Task: estimate the r²SCAN result for LaTiSi [P4/nmm].
Answer: volume 22.8 Å³/atom

Task: estimate the PET-OMAD-S (machine-learned potential) result for MgCd4Se5 [R3m] ((0001) biaxial strain, ε = -2.4%).
Answer: volume 27.0 Å³/atom

Task: estimate the PET-OMat-S (machine-learned potential) result for wolframite-type InVO4 [P2/c] ((100) biaxial strain, ε = -0.75%).
Answer: volume 11.4 Å³/atom
Measurements on unstrained InVO4 (Cmcm) find a volume of 13.53 Å³/atom (diffraction).

Q: What does r2SCAN+SOC give for Ta4Ti2C3 [P31m]?
A: The volume is 13.5 Å³/atom.

Task: estimate the GGA-PBEsol result for In3Al2As3Sb2 [R3m] ((10-10) biaxial strain, ε = -1.5%).
Answer: volume 28.0 Å³/atom

Q: What does PET-MAD-S 1.6+D3(BJ) (machine-learned potential) give for Cu2ZnSiSe2Te2 [Fmm2]?
A: The volume is 23.4 Å³/atom.

Q: What does rigid-ion Morse (force field) give for θ-Al2O3 (-0.5% [010] uniaxial strain)?
A: The volume is 8.9 Å³/atom.
Experiment gives unstrained Al2O3 (C2/m) a volume of 9.37 Å³/atom (diffraction).

Q: What does GGA-PBEsol give for GaAlN2 [P4/nmm] (at 5 GPa)?
A: The volume is 8.7 Å³/atom.

Q: What does r²SCAN give for MgBeGe2As4 [I-4]?
A: The volume is 22.2 Å³/atom.

Q: What does HSE give for Sn2PbSSeTe [I4mm]?
A: The volume is 29.1 Å³/atom.

Q: What does HSE give for Zr3Ga5 [Pmmm]?
A: The volume is 18.0 Å³/atom.

Q: What does Stillinger-Weber (force field) give for Hg3ZnSe3Te [Pm]?
A: The volume is 28.1 Å³/atom.

Task: estimate the PET-OMat-S (machine-learned potential) result for Hf4Te3Se [C2].
Answer: volume 22.6 Å³/atom

Task: estimate the r²SCAN result for CsPbBr3 [I4/mcm] (+1.6% biaxial strain in the (110) plane).
Answer: volume 41.7 Å³/atom
As measured, unstrained CsPbBr3 (Pnma) has a volume of 39.66 Å³/atom (293 K, diffraction).

Q: What does rigid-ion Morse (force field) give for periclase (MgO) ((110) biaxial strain, ε = +1.2%)?
A: The volume is 9.7 Å³/atom.
In the lab, unstrained MgO (Fm-3m) shows a volume of 9.34 Å³/atom (diffraction).

Q: What does r2SCAN+SOC give for LiNaGeF6 [P312]?
A: The volume is 11.8 Å³/atom.